BiSAt (space group P21/m), uniaxial strain ε = +1.5% along [100] by HSE06+D3(BJ) => volume 34 Å³ per atom
AgBr3 (space group R-3m) by vdW-DF-cx (remark: doubtful: it relaxed to a cell whose proportions differ from the given one's by over 8%) => volume 30 Å³ per atom
RuNiSi2 (space group P4mm) by HSEsol => volume 12 Å³ per atom
NaAgPbCdCl6 (space group R3) by r2SCAN => volume 26 Å³ per atom
CaPdAl6 (space group P4/mmm), (001) biaxial strain, ε = -1.6% by PBEsol => volume 19 Å³ per atom
Nb5VCN5 (space group P3m1) by PET-OMat-S (machine-learned potential) => volume 11 Å³ per atom
SrPtCu (space group P-6m2) by WC => volume 22 Å³ per atom
Rb2NaInF6 (space group I4/m), +2.4% biaxial strain in the (110) plane by PBEsol => volume 17 Å³ per atom
Ca3CuAg2 (space group P4/mmm) by PET-MAD-S 1.6 (machine-learned potential) => volume 24 Å³ per atom
Ni2NbPO7 (space group Cm) by r²SCAN+rVV10 (remark: not the ground state) => volume 12 Å³ per atom
Er2SbO2 (space group I4/mmm) by SevenNet-l3i5 (machine-learned potential) => volume 19 Å³ per atom
CsBrF2 (space group Pnnm) by PBEsol => volume 27 Å³ per atom
Ti2PdAl8 (space group P4/mmm) by r2SCAN => volume 16 Å³ per atom
MgHg2ZnTe2S2 (space group Fmm2) by BEEF-vdW => volume 30 Å³ per atom
Au4AgSn3 (space group Pmm2) by HSE06 => volume 22 Å³ per atom
AgGaTe2 (space group I-42d) by r2SCAN => volume 31 Å³ per atom [measured: volume = 29.51 Å³/atom (diffraction)]
Ag2CdGeS3Se (space group Cm) by PET-OMat-S+D3(BJ) (machine-learned potential) => volume 23 Å³ per atom
Ni5In (space group P-62m) by r2SCAN (remark: doubtful) => volume 12 Å³ per atom
CdGaSbTe (space group R3m), (0001) biaxial strain, ε = +1.5% by PBEsol => volume 32 Å³ per atom
Sc2HfO2 (space group Immm) by r2SCAN => volume 14 Å³ per atom
Mg2CdZn2S5 (space group I-4m2) by PET-MAD-S 1.6+D3(BJ) (machine-learned potential) => volume 22 Å³ per atom
Mg2CdZn3Se6 (space group P3m1) by BLYP => volume 27 Å³ per atom
TaTi3Mo4 (space group Pmmm) by PET-OMat-S (machine-learned potential) => volume 16 Å³ per atom
Hg3ZnSeTe3 (space group Pmm2), (001) biaxial strain, ε = +2.4% by HISS => volume 32 Å³ per atom